How well do first-principles methods describe Ce2CuSbS5 (Ima2)?

Volume: calculated: r2SCAN 21.22 Å³/atom | measured: 21.00 Å³/atom (200 K, diffraction)